formula & symmetry & theory & volume [Å³ per atom] & lab value \\
\hline
triclinic Cs$_2$MoTeF$_{12}$ & P1 & r2SCAN+rVV10 & 17.5 & - \\
Li3CaYSiN4 & C2/m & DFT-r2SCAN & 11.1 & - \\
GaSe & P-62c & r2SCAN+rVV10 & 25.4 & GaSe (P63/mmc): volume 24.13 Å³/atom (diffraction) \\
triclinic Li$_3$V(SO$_4$)$_3$ & P$\bar{1}$ & DFT-r2SCAN & 11.7 & - \\
monoclinic barium tin arsenide BaSnAs$_2$ & C2/c & DFT-r2SCAN & 31.9 & - \\
tetragonal NaZr$_4$Cu$_2$Si$_4$P$_2$Se$_2$Cl & I4/mmm & r2SCAN+rVV10 & 17.7 & - \\
Be2Si2As3P & C2 & r2SCAN+rVV10 & 18.2 & - \\
NaBiSiO5 & Pna21 & DFT-r2SCAN & 14.7 & - \\
hexagonal intermetallic ThMgCu & P$\bar{6}$2m & DFT-r2SCAN & 22.1 & - \\
hexagonal intermetallic YZrOs$_4$ & P6$_3$mc & DFT-r2SCAN & 17.3 & - \\
tetragonal lanthanum gallium nitride La$_2$GaN$_2$ & P4/nmm & DFT-r2SCAN & 18.3 & - \\
CaHgO2 & R-3m & r2SCAN+rVV10 & 17.0 & - \\
tetragonal actinium niobium oxide AcNbO$_4$ & I4$_1$/a & DFT-r2SCAN & 15.3 & - \\
hexagonal Zr$_4$PbB$_2$N$_2$ & P$\bar{6}$m2 & DFT-PBEsol & 13.7 & - \\
cubic cobalt arsenic sulfide & P2$_1$3 & DFT-r2SCAN & 14.3 & CoAsS (Pca21): volume 14.51 Å³/atom (diffraction) \\
defect pyrochlore CsTaTeO$_6$ & Imma & DFT-r2SCAN & 15.3 & - \\
triclinic NaGdGe$_{28}$Te$_6$Se$_{24}$ & P1 & DFT-r2SCAN & 25.0 & - \\
tetragonal rubidium lanthanum zirconium oxide RbLaZrO$_4$ & P$\bar{4}$2$_1$m & DFT-r2SCAN & 16.6 & - \\
triclinic Sr$_{16}$Co$_7$PdMo$_8$O$_{48}$ & P1 & r2SCAN+U & 12.4 & - \\
monoclinic lead thorium oxide PbThO$_4$ & P2$_1$/c & HSE06+D3 & 14.1 & - \\
cubic calcium magnesium oxide CaMg$_7$O$_8$ & Fm$\bar{3}$m & DFT-r2SCAN & 9.9 & - \\
monoclinic KMo$_2$O$_4$F$_5$ & P2$_1$/m & HSE06+D3 & 14.4 & - \\
tetragonal zinc dichloride & P4$_2$/nmc & DFT-r2SCAN & 25.0 & ZnCl2 (P21/c): volume 25.10 Å³/atom (diffraction) \\
rhombohedral praseodymium molybdenum selenide PrMo$_6$Se$_8$ & R$\bar{3}$ & DFT-r2SCAN & 21.1 & - \\